Compound  Symmetry  Case  Theory  Remark  Result  measured
orthorhombic Ge₃TiO₈  Pmmm, orthorhombic  -  r2SCAN  -  lowest optical phonon frequency at Γ (imaginary shown as negative) 122.8 1/cm; mean κ_lat (T = 300 K) 26.23 W m⁻¹ K⁻¹; isotropic average of the lattice thermal conductivity tensor at 300 K in the absence of isotopic disorder 27.01 W m⁻¹ K⁻¹  -
orthorhombic GaAl₄PAs₄  Imm2, orthorhombic  under 1.5 GPa  r2SCAN  -  static ε_r 10.4  -
rhombohedral MgLa₂GeO₆  R3̄, rhombohedral  uniaxial strain ∥ [112̄0]: +1%  r2SCAN  -  volume 11.8 Å³/atom  -
tetragonal Ba₂HfSe₄  I4/mmm, tetragonal  +1% (001) biaxial strain  r2SCAN  -  volume 31.7 Å³/atom  -
monoclinic Mg₂RuIn₂Ga  C2/m, monoclinic  -  PBEsol  -  ΔH_f -0.09 eV per atom  -
rhombohedral Cd₅S₃SeTe  R3m, rhombohedral  -  MACE-MPA-0 (machine-learned potential)  without LO-TO splitting  top zone-centre optical mode 264 1/cm  -
LaYCu2Ge2  P-3m1  -  PBEsol  -  density of electronic states g(E) within roughly 0.2 eV on either side of the Fermi level 0.314 states/eV per atom; VRH shear modulus G 57.04 GPa; Hill-averaged Young's modulus 141.9 GPa; c11 195.1 GPa; c12 54.72 GPa; c13 62.53 GPa  -
monoclinic Ag₂Ga₂SeSTe₂  C2, monoclinic  +1% (001) biaxial strain  WC  -  calculated bandgap energy 0.32 eV  -
monoclinic Cd₅ZnSeS₃Te₂  Cm, monoclinic  -  rev-vdW-DF2  doubtful: the gap is so narrow that the bands may be inverted  electron effective mass 0.06 m_0  -
tetragonal B₂NP  P4̄m2, tetragonal  -3% (110) biaxial strain  r2SCAN  -  energy relative to the unstrained structure 29.76 meV atom⁻¹; avg. in-plane stress (+ = tension) -19.01 GPa  -
rhombohedral In₂Ga₃As₂Sb₃  R3m, rhombohedral  +1% (101̄0) biaxial strain  PET-OMAD-S (machine-learned potential)  -  volume 28.8 Å³/atom  -
trigonal In₃BN₃P  P3m1, trigonal  -1% (112̄0) biaxial strain  N12  -  lowest optical phonon frequency at Γ (imaginary shown as negative) 57.30 1/cm  -
monoclinic Ca₂WO₅  C2/c, monoclinic  -  PBEsol  -  K_0 96 GPa  -
cubic GeSi₇C₈  F4̄3m, cubic  constrained to the SnSi₇C₈ lattice  HSE06  -  calculated E_g^dir 2.326 eV  -
tetragonal Zr₃ScV₄Ge₄  I4mm, tetragonal  -  PBEsol  without LO-TO splitting  top zone-centre optical mode 304 1/cm  -
monoclinic In₂Ga₂N₃As  Cm, monoclinic  -  OFR2  doubtful: it includes the strain energy of another functional's geometry  ΔH_f -0.16 eV per atom  -
hexagonal Hf₄AlC₂As  P6̄m2, hexagonal  -  PBEsol  -  K_0 155 GPa  -
ZrMoSi6  P4/mmm  -  HISS  -  calculated bandgap energy 0.00 eV  -
monoclinic HfZr₂S₄Se₂  Cm, monoclinic  -  r2SCAN+D3(BJ)  doubtful  electron effective mass 0.63 m_0  -
tetragonal Ag₂HgSnSe₄  I4̄2m, tetragonal  -  r2SCAN+D3(BJ)  -  ΔH_f -0.27 eV per atom  -
monoclinic CaTl₂Br₄  C2/m, monoclinic  -  SevenNet-l3i5 (machine-learned potential)  -  VRH shear modulus G 6.30 GPa; Hill-averaged Young's modulus 16.40 GPa; Poisson's ratio ν_H in the Hill approximation 0.301; polycrystalline longitudinal elastic wave velocity v_l 2.090 km/s; polycrystalline transverse sound velocity 1.115 km/s; Debye temperature from elastic wave velocities 112.4 K  -
hexagonal MoRu₇  P6̄m2, hexagonal  -  PBEsol  -  electron-phonon resistivity at 300 K 11.6 micro-ohm cm  -
cubic LiTaIrAl  F4̄3m, cubic  -  PBEsol+D3(BJ)-ATM  -  volume 13.9 Å³/atom  -
monoclinic Y₁₀PN  P2/m, monoclinic  -  r2SCAN  -  polycrystalline longitudinal elastic wave velocity v_l 4.225 km/s; polycrystalline transverse sound velocity 2.324 km/s; Debye temperature from elastic wave velocities 250.2 K  -
chalcopyrite magnesium silicon phosphide  I4̄2d, tetragonal  -  LDA  doubtful: it includes the strain energy of another functional's geometry  ΔH_f -0.43 eV per atom  -
cubic MgZn₃Te₄  P4̄3m, cubic  -  r2SCAN  -  mean κ_lat (T = 300 K) 11.75 W m⁻¹ K⁻¹; isotropic average of the lattice thermal conductivity tensor at 300 K in the absence of isotopic disorder 12.14 W m⁻¹ K⁻¹  -
orthorhombic Sn₄PbS₂Se₃  Imm2, orthorhombic  under 2 GPa  PET-OMat-S (machine-learned potential)  without LO-TO splitting  top zone-centre optical mode 193 1/cm  -
rhombohedral Ga₂Se₂Te  R3̄m, rhombohedral  constrained to the Sb₂Se₂Te lattice  LDA  -  density of electronic states g(E) within roughly 0.2 eV on either side of the Fermi level 0.560 states/eV per atom  -
SrPbHgO2ICl  Cm  -  MACE-MPA-0 (machine-learned potential)  -  K_0 22 GPa  -
trigonal MoTaNbC₃  P3̄m1, trigonal  -  r2SCAN  -  volume 10.9 Å³/atom  -
cubic perovskite strontium metasilicate  -  under 10 GPa  PET-OMat-S (machine-learned potential)  -  volume 9.6 Å³/atom  SrSiO3 (C2/c) at ambient pressure: volume = 14.92 Å³/atom (293 K, diffraction)
YAu5  P6/mmm  -  LDA (VWN)  -  density of electronic states g(E) within roughly 0.2 eV on either side of the Fermi level 0.413 states/eV per atom  -